DFT results

| formula | space group | system | method | remark | result | expt. |
|---|---|---|---|---|---|---|
| orthorhombic KCNS | - | - | LDA | - | calculated band gap 3.8 eV | - |
| Ge2SSe | Pmn21, orthorhombic | +0.8% (010) biaxial strain | r²SCAN+rVV10 | doubtful | hole conductivity effective mass (directional harmonic mean) 2.483 m₀ | - |
| TlInF6 | R-3, rhombohedral | - | PET-MAD-S 1.6 (machine-learned potential) | - | formation energy per atom -2.4 eV per atom | - |
| PbZr2P | P63/mmc, hexagonal | -1.5% (10-10) biaxial strain | r²SCAN | - | energy difference ΔE with respect to the unstrained lattice 2.638 meV per atom; average in-plane stress (tensile positive) -1.479 GPa | - |
| AgPd2Mg | Fm-3m, cubic | - | r²SCAN | - | compression modulus 123 GPa | - |
| GeS2 | P63/mmc | - | r²SCAN-L | doubtful: it includes the strain energy of another functional's geometry | relative energy vs. the P3121 polymorph 412.0 meV per atom | - |
| Hf2PtSe6 | R-3 | - | rev-vdW-DF2 | - | hole conductivity effective mass (directional harmonic mean) 0.308 m₀ | - |
| SrMoO3 | Imma | +1.5% uniaxial strain along [001] | r²SCAN | - | energy difference ΔE with respect to the unstrained lattice 1.682 meV per atom; axial stress under uniaxial loading (tensile positive) 2.993 GPa | - |
| SnCdO2 | Imma, orthorhombic | - | HSE06+D3 | - | calculated band gap 1.3 eV | - |
| Ga2NiRh3 | P-3m1, trigonal | uniaxial [1-100] strain of -3% | MACE-MPA-0 (machine-learned potential) | - | energy difference ΔE with respect to the unstrained lattice 6.739 meV per atom; axial stress under uniaxial loading (tensile positive) -5.731 GPa | - |
| Ni3PdRu2GeSi2 | Ama2, orthorhombic | at 6 gigapascals | PBEsol | - | average volume per atom 12 A^3/atom | - |
| Si2C3 | C2/m, monoclinic | uniaxial [100] strain of +1% | Tersoff (force field) | doubtful: it relaxed to a cell whose proportions differ from the given one's by over 8% | average volume per atom 10 A^3/atom | - |
| Ti2Se3Te | P-6m2, hexagonal | - | HSE06 | doubtful: it includes the strain energy of another functional's geometry | formation energy per atom -1.0 eV per atom | - |
| SnCd2PbTe4 | Pmmm, orthorhombic | - | HSE06 | - | calculated band gap 0.0 eV | - |
| Al4In3P4As3 | R3m, rhombohedral | - | HSE06 | - | average volume per atom 24 A^3/atom | - |
| zinc-blende magnesium telluride | - | uniaxial [111] strain of -1.5% | PET-MAD-S 1.6 (machine-learned potential) | - | average volume per atom 34 A^3/atom | unstrained MgTe (P63mc): volume 32.42 Å³/atom (diffraction) |
| W5MoNb | Cm, monoclinic | -1.5% (001) biaxial strain | PBEsol+DMFT | - | largest screened d-shell local moment in the paramagnetic phase 0.000 μB; instantaneous d-shell moment (maximum over sites) 1.714 μB; quasiparticle mass enhancement factor m*/mb 1.024 | - |
| Mn3Pt2PdNi2 | Pmmm | - | SevenNet-0 (machine-learned potential) | - | average volume per atom 14 A^3/atom | - |
| ScAl3N4 | R3m | -1.5% biaxial strain in the (11-20) plane | DD-r²SCANH | - | calculated band gap 4.8 eV | - |
| strontium orthogermanate (Sr2GeO4) | Ama2, orthorhombic | - | SCAN | - | electron effective mass 0.40 m₀ | - |
| Ni2PtSi6 | I4/mmm, tetragonal | - | MACE-MPA-0 (machine-learned potential) | - | Hill shear modulus 31.63 GPa; Young's modulus (Voigt–Reuss–Hill average) 88.62 GPa; elastic stiffness constant C11 192.7 GPa; elastic stiffness constant C12 118.2 GPa; elastic stiffness constant C13 128.2 GPa; elastic stiffness constant C33 205.5 GPa | - |
| tricalcium tungstate (Ca3WO6) | Fm-3m, cubic | - | r²SCAN | - | formation energy per atom -2.9 eV per atom | Ca3WO6 (P21/c): formation enthalpy -2930 kJ/mol (298 K, thermochemical tables) |
| InAlAu2O4 | R-3m, rhombohedral | - | PET-OMat-S (machine-learned potential) | - | elastic stiffness constant C44 22.97 GPa; VRH Poisson's ratio 0.360; longitudinal wave speed cL in a polycrystal 4.525 km/s; transverse sound velocity vt of the polycrystalline aggregate 2.114 km/s; Debye temperature from elastic constants 299.0 K | - |
| ZrSSe | Cm, monoclinic | at the lattice parameters of MoSSe | r²SCAN+D3(BJ) | - | average nearest-neighbour interatomic distance 2.480 Å; Zr-site bond length averaged over the 6 nearest neighbours 2.555 Å | - |